Computed values

With HSE06 hybrid DFT, we obtain for Pd3Rb2S4 (space group Fmmm) a calculated VBM–CBM gap of 2.20 eV.
With HSE06 hybrid DFT, we obtain for PtS (space group P42/mmc) a calculated VBM–CBM gap of 1.71 eV. In the lab, it shows an optical gap of 0.8 eV (300 K, direct).
With HSE06 hybrid DFT, we obtain for IrSnTa (space group F-43m) a calculated VBM–CBM gap of 1.61 eV. Experiment gives IrSnTa (F-43m) an optical gap of 2.4 eV (diffuse reflectance).
With r2SCAN+rVV10, we obtain for Br3Cl3Hg2Pb (space group R3) a calculated VBM–CBM gap of 2.53 eV.